How well do first-principles methods describe C4H7N3O3 (P21/c)?

Volume: calculated: r²SCAN+rVV10 8.67 Å³/atom | experiment: 9.28 Å³/atom (173 K, diffraction)